PBE0@PBE gives GaAl₅As₆ (space group P31m, trigonal) a calculated direct gap E_g,dir of 2.765 eV.
DFT-PBEsol gives Pb2Bi2O5 (space group P21/c) a m_e* of 0.67 m_e.
PET-OMat-S (machine-learned potential) predicts that Ru₃PdGe₄ (space group Pm, monoclinic) has a lowest optical phonon frequency at Γ (imaginary shown as negative) of 87.14 cm^-1.
PBE+U predicts that EuIrP (space group P213) has an a of 6.336 Å. As measured, it has a = 6.272 Å (single crystal, single-crystal X-ray diffraction).
DFT-r2SCAN gives ordered Sn₃P₀.₅As₁.₅ (space group R-3m, rhombohedral) a formation enthalpy of 0.3 eV/atom.
vdW-DF2 predicts that Pb3SnHf2O9 (space group P4/mmm) (remark: doubtful) has a m_e* of 0.31 m_e.
DFT-PBEsol predicts that NiAgPCl (space group R3m, rhombohedral) (using the AgNiPBr cell parameters) has a Fermi velocity averaged over the Fermi surface of 2.249 10⁵ m/s.
DFT-PBEsol predicts that Al₃CoIr₂ (space group C2/m, monoclinic) (uniaxial [010] strain of -2.4%) has a longest center-to-vertex distance in the Al coordination polyhedron of 3.042 Å and an avg. transverse strain ε_T of 0.853 %.